## 1T-TaTe2 (P-3m1)
HSE06+D3(BJ) results
volume per atom: 24 Å^3/atom
measured: TaTe2 (C2/m): volume = 26.32 Å³/atom (diffraction)